Simulation summary

3C-carborundum [F-43m], +1% biaxial strain in the (111) plane
functional: r2SCAN
computed direct band gap: 4.973 eV
lab value: unstrained SiC (3C, F-43m): smallest direct gap = 6.0 eV (298 K)

Ga6Al2P7As [P3m1], +2.25% biaxial strain in the (0001) plane, other dimensions held
functional: HSE06@PBE
computed direct band gap: 1.789 eV

rhombohedral barium titanium oxide, +2% uniaxial strain along [0001]
functional: PBEsol+U
computed direct band gap: 3.459 eV
lab value: unstrained BaTiO3 (P4mm): smallest direct gap = 3.05 eV (298 K, optical absorption)

altaite (lead(II) telluride), +1.2% uniaxial strain along [001]
functional: GW (G0W0@PBE)
computed direct band gap: 1.066 eV
lab value: unstrained PbTe (rocksalt, Fm-3m): smallest direct gap = 0.32 eV (300 K)

Tl₂ZnZrS₄ [C2/m], +3% biaxial strain in the (001) plane
functional: HSE06@PBE
computed direct band gap: 1.846 eV

Sc3Al2N5 [Immm], +4.5% shear strain between [100] and [001]
functional: PBEsol
computed direct band gap: 1.031 eV

SnO2 [P42/nmc]
functional: PBE+U
computed direct band gap: 0.699 eV
lab value: SnO2 (P42/mnm): band gap = 3.6 eV (300 K, optical)

YAlO₃ (yttrium monoaluminate) [R32], at 6 GPa
functional: PBEsol
computed direct band gap: 4.308 eV

ordered Ge₀.₂₅Sn₀.₇₅S₀.₇₅Se₁.₂₅ [P3m1]
functional: rev-vdW-DF2
remark: doubtful: the gap is so narrow that the bands may be crossed or inverted
computed direct band gap: 0.461 eV

LaAlO₃ (lanthanum aluminum oxide) [I4/mcm], +2% uniaxial strain along [001]
functional: PBE0@PBE
computed direct band gap: 5.853 eV
lab value: unstrained LaAlO3 (perovskite, R-3c): band gap = 5.6 eV

ScTaO₄ (scandium orthotantalate) [P-4m2]
functional: PBE
computed direct band gap: 3.058 eV

Sn3SiO8 [Immm], +0.75% biaxial strain in the (001) plane
functional: PBE
computed direct band gap: 0.607 eV

ordered Ba₀.₅Sr₀.₅Hf₀.₅Zr₀.₅O₃ [F-43m]
functional: HSE06@PBE
computed direct band gap: 5.227 eV

ZrSSe [P3m1], on the lattice of SnSSe
functional: PBE+D3(BJ)
computed direct band gap: 1.174 eV

KLaTi₂O₆ [P4/mmm], +3.6% shear strain between [100] and [001]
functional: PBEsol
computed direct band gap: 1.964 eV

CsRbSnBr2Cl4 [I-4m2], +3% shear strain between [100] and [001]
functional: HSE06@PBE
computed direct band gap: 3.176 eV

InS (indium(II) sulfide), 2D slab
functional: r2SCAN
computed direct band gap: 2.313 eV

ZrGeO₄ (zirconium orthogermanate) [P-4m2]
functional: MS2
computed direct band gap: 1.481 eV

CaSn₂ZnO₄ [P4mm]
functional: AM05
computed direct band gap: 1.778 eV

MgSb₂TiS₆ [R3]
functional: HSE06
computed direct band gap: 1.432 eV

LiAgF₂ [R-3m]
functional: PBE
computed direct band gap: 3.186 eV

BeSO4 [I-4], at 8 GPa
functional: GW (G0W0@PBE)
computed direct band gap: 11.25 eV

ordered In₀.₂₅Ga₀.₇₅N [P3m1]
functional: PBEsol
computed direct band gap: 0.676 eV
lab value: In0.25Ga0.75N (alloy, wurtzite, P63mc): band gap = 2.71 eV (film, spectroscopic ellipsometry)

InGaS₃ [C2/m], +0.5% biaxial strain in the (001) plane
functional: HSE06@PBE
computed direct band gap: 1.738 eV
lab value: unstrained InGaS3 (P61): band gap = 2.73 eV (imaging spectroscopic ellipsometry)